* cotunnite-type ZrO2 (Pnma), (001) surface, 12.9 Å film: PBE0@PBE electron affinity 3.2 eV [observed: ZrO2 (phase not stated): electron affinity = 2.07 eV]
* (11-20)-oriented CuPt-type Ga2AsSb surface, 8.3 Å thin film: GGA-PBEsol ionization potential 4.7 eV
* (10-10)-oriented NiCoSi4 surface (R-3m, #166), 4.4 Å thin film: GGA-PBEsol work function 4.6 eV
* NiPtGe2 (Pmn21, #31): DFT-LDA lattice constant a 3.566 Å, lattice constant b 5.461 Å, lattice constant c 5.912 Å, density 11.51 g/cm³, mean distance to the nearest neighbour 2.395 Å, shortest distance between two atoms 2.386 Å
* Sn2Ge2H, two-dimensional (2D) nanosheet, Br substituted for the outermost H atoms: GGA-PBE work function 5.7 eV
* CsCl-type CsI, neutral vacancy on the I sublattice (VI), 32-atom supercell, Cs-rich conditions: PBE+D3(BJ) (remark: doubtful: it includes the strain energy of another functional's geometry) formation energy 1.2 eV
* MoW, (100) slab, thickness ~8 Å, Ta replacing the outermost Mo atoms: GGA-PBE work function 4.0 eV
* Hf2SSeTe2 (Cm): PBE+D3(BJ) mean spacing of the layers 6.484 Å
* (1 1 0)-oriented Cr2Nb2CN surface (P4mm, #99), 4.3 Å thin film: GGA-PBE (remark: doubtful) work function 3.7 eV
* CuSnO2 (P4mm, #99), two-dimensional (2D) nanosheet, 1L nanosheet: r2SCAN+SOC (remark: doubtful) work function 5.1 eV
* Zn2SSe (P3m1): HSE06@PBE calculated smallest direct gap 2.789 eV
* Au4O3S3 (C2, #5): DFT-LDA (remark: doubtful: the gap is so narrow that the bands may be inverted) mean electron effective mass 0.52 electron masses
* MoWTe4 (Pmma, #51), two-dimensional (2D) nanosheet, number of layers: 3: GLLB-SC calculated band gap 1.3 eV
* AlTaO4 (P2/c), (001) surface, 4.9 Å film: GGA-PBE ionization potential 6.8 eV
* (1 0 0)-oriented AuPS4 surface (I-4, #82), 6.6 Å thin film: vdW-DF-cx ionization potential 6.3 eV
* bcc Nb, substitutional Mn impurity (MnNb), 6.25% Mn substitution: DFT-LDA lattice constant a 3.216 Å, mean distance from the doped site to its 8 nearest neighbours 2.733 Å, change in volume per atom -2.742 %
* P2-NaCoO2 (P63/mmc), Pt substituting for Co, 1 in 8: GGA-PBE (remark: doubtful: the moment doesn't fit the electron count, so bands are partly filled on this k-mesh) net spin moment of the cell 0.693 μB, largest spin moment on one atom 0.204 μB
* Zr2S3Te (P3m1, #156), neutral vacancy on the Zr sublattice (VZr) (3-fold site), vs. pure elements, 24 atoms/cell: PBE+D3(BJ) (remark: doubtful: the cell, or its vacuum, may be too small for this result) formation energy 4.8 eV
* (0 1 0)-oriented Ru2PAs surface (Pmc21, #26), 19.5 Å thin film: GGA-PBE work function 4.2 eV
* As2Se3 (C2/m): PBE+D3(BJ) lattice constant a 13.24 Å, lattice constant b 3.749 Å, lattice constant c 9.278 Å, density 5.607 g/cm³, mean distance to the nearest neighbour 2.533 Å, β of the conventional cell 96.02 ° [observed: a = 13.37, b = 3.73, c = 9.31 Å (powder, diffraction, on the paper's own axes); As2Se3 (amorphous): density = 4.62 g/cm³ (bulk glass)]
* CdZn3Se4 (P-43m, #215), Cu incorporated on the Cd sublattice (CuCd), 1 out of 4: GGA-PBE substitution energy 1.3 eV
* 8H-ZnS, neutral vacancy on the Zn sublattice (VZn) (site 3 of 4), 48-atom supercell: GGA-PBEsol mean outward shift of the defect site's first shell of neighbours -0.093 Å, largest shift of a host atom 0.126 Å
* Ti2ZrPb3O9 (Pm, #6): GGA-PBEsol volume 13 Å³ per atom
* (0 1 0)-oriented orthorhombic Cu2GeSe3 surface, 11.9 Å thin film: GGA-PBEsol work function 4.5 eV